First-principles data

Q: What does B3LYP give for neutral sodium on the tantalum site (Na_{Ta}) in Na2TaNbO6 (R-3) (periodic cell with 40 atoms)?
A: The computed widest gap near the Fermi level is 2.286 eV, the computed gap between filled and empty levels is 0.000 eV, the net spin moment of the cell is 4 μB and the largest spin moment on one atom is 0.427 μB.

Q: What does PBEsol give for InGa3Al4O12 (R3)?
A: The mean electron mass is 0.32 m_e.

Q: What does PBE give for the (11-20) facet of CuPt-ordered GaAlAs2 (R3m) (slab thickness = 10.1 Å)?
A: The surface energy is 0.6 J/m2.

Task: estimate the PBEsol result for the (001) facet of rock-salt titanium nitride (Fm-3m) (slab thickness = 10.5 Å).
Answer: mean distance to the nearest neighbour 2.059 Å, distance between the film's outermost nuclei 8.530 Å and shortest distance between two atoms 1.990 Å

Q: What does PBEsol give for alpha-quartz silica (P3_221)?
A: The volume is 13 Å³/atom.
Experimentally, it has a volume of 12.62 Å³/atom (diffraction).

Q: What does LDA give for the (10-10) facet of potassium aluminum molybdate (P-3m1) (slab thickness = 9.7 Å)?
A: The ionization energy is 6.7 eV.

Q: What does revTPSS give for SnSi5Ge6 (P3m1)?
A: The computed gap between filled and empty levels is 0.000 eV.

Task: estimate the PBEsol result for the (010) facet of NbWMo (Fmm2) (slab thickness = 9.1 Å).
Answer: work function 4.6 eV

Q: What does HSE06@PBE give for the (110) surface of zinc-blende SiGe (F-43m) (7.9 Å film, hydrogen-capped)?
A: The electron affinity is 3.1 eV.

Q: What does LDA give for a lead atom occupying a tin lattice site (Pb_{Sn}) in Au2AgSn (P-6m2) (sublattice concentration 1/8)?
A: The density of states within about 0.4 eV of the Fermi level is 0.456 states/eV per atom.

Task: estimate the PBEsol result for the (110) surface of GeSe2 (I-42d) (12.9 Å film) (remark: doubtful: it includes the strain energy of another functional's geometry).
Answer: surface energy 0.5 J/m2

Task: estimate the PBEsol0 result for Cd2HgS3 (Cm).
Answer: computed widest gap near the Fermi level 2.170 eV and computed gap between filled and empty levels 2.170 eV